First-principles data

We ran HSE06+D3 on CsH2I [#59] and found that its V/N is 32 A^3/atom. When WTaMoRu intermetallic [#99] (at the lattice parameters of TiTaMoRu) is calculated with PBEsol+SOC, the density of states within about 0.2 eV of the Fermi energy is 0.695 states/eV per atom and the ⟨vF⟩ is 3.416 10⁵ m/s. We ran PET-OMat-S+D3(BJ) (machine-learned potential) on TeS2 [#166] (+3.6% [11-20] uniaxial strain, lateral dimensions fixed) and found that its elastic strain energy is 7.962 meV/atom and its tension-positive uniaxial stress is 2.834 GPa. When Al2SnSi3O11 [P1] is calculated with HSE06+D3(BJ), the calculated energy band gap is 4.4 eV. We ran LAK on MgHfN2 [R-3m] and found that its V/N is 11 A^3/atom. When Sr2AgSb [R-3m] is calculated with PBEsol, the single-crystal elastic constant C11 is 71.32 GPa, the single-crystal elastic constant C12 is 21.26 GPa, the single-crystal elastic constant C13 is 22.70 GPa, the single-crystal elastic constant C33 is 69.55 GPa and the single-crystal elastic constant C44 is 26.51 GPa. When SrCoO6Cl [#149] is calculated with HSE06, the calculated energy band gap is 3.9 eV. When AuIn2 [Fm-3m] is calculated with PBEsol+D3, the V/N is 23 A^3/atom. In experiments on it, the volume is 22.91 Å³/atom (diffraction). We ran HSE12s on Mg2SnGeN4 [#31] and found that its calculated lowest direct bandgap is 2.928 eV. When RhAl5 intermetallic [#189] is calculated with optB88-vdW, the V/N is 15 A^3/atom. When ScAl3AsS3 [Immm] is calculated with PET-OMAD-S (machine-learned potential), the enthalpy of formation is -0.8 eV per atom. When Fe3Cu intermetallic [#139] is calculated with PBEsol, the density of states within about 0.2 eV of the Fermi energy is 1.151 states/eV per atom, the ⟨vF⟩ is 2.370 10⁵ m/s, the spin polarisation near the Fermi level is -20.40 % and the highest spin moment of any atom is 2.425 Bohr magnetons.